Computed values

DFT (r2SCAN) run on CuMn2O4 (Imma) finished: largest atomic magnetic moment = 3.32 Bohr magnetons, saturation magnetic polarisation Js = 0.49 T, ferromagnetic stabilization energy relative to the lowest competing magnetic order = -13 meV per magnetic atom
r2SCAN+U run on MnCrF3 (Pm-3m) finished: largest atomic magnetic moment = 4.50 Bohr magnetons, saturation magnetic polarisation Js = 0.00 T, abs((N_↑ − N_↓)/(N_↑ + N_↓)) at EF = 0.0 %, ferromagnetic stabilization energy relative to the lowest competing magnetic order = -14 meV per magnetic atom
DFT (r2SCAN) run on Ca5Al2As2S5 (P3m1) finished: mean atomic volume = 23.2 Å^3/atom
DFT-PBE run on perovskite InCrO₃ finished: mean atomic volume = 10.8 Å^3/atom
r2SCAN+U run on LaCoO₃ (No. 15) finished: mean atomic volume = 11.5 Å^3/atom [observed: LaCoO3 (Pm-3m): volume 11.15 Å³/atom (diffraction)]
r2SCAN+rVV10 run on K3VS4 (I-43m) finished: first-step mass loss due to S release = 7.2 %
DFT (r2SCAN) run on InO(OH) (No. 198) finished: net magnetic moment μ = 0.00 μ_B/atom
DFT (r2SCAN) run on half-Heusler YbAuBi finished: calculated band gap Eg = 0.00 eV